{"compound": "TaAl3", "space_group": "Pm-3m", "method": "HSE06", "mean atomic volume [Å³/atom]": 16, "lab value": "TaAl3 (I4/mmm): volume 15.75 Å³/atom (293 K, diffraction)"}
{"compound": "TaTi2SiC4", "space_group": "P3m1", "method": "r2SCAN", "mean atomic volume [Å³/atom]": 13}
{"compound": "K3TeO3F3", "space_group": "R3", "method": "PBEsol", "remark": "doubtful: two programs disagree under PBEsol", "mean atomic volume [Å³/atom]": 17}
{"compound": "Lu₃InC₆N₁₂", "space_group": "R3", "method": "r2SCAN", "mean atomic volume [Å³/atom]": 15}
{"compound": "BaLi2AlS4", "space_group": "I222", "method": "PBEsol", "mean atomic volume [Å³/atom]": 22}
{"compound": "intermetallic MgPd₅", "space_group": "Cmmm", "method": "r2SCAN", "mean atomic volume [Å³/atom]": 15}
{"compound": "RbAlIn2I6", "space_group": "R3", "method": "HSE06", "mean atomic volume [Å³/atom]": 46}
{"compound": "MgGa₂Se₂Te₂", "space_group": "C2", "method": "HSE06", "mean atomic volume [Å³/atom]": 29}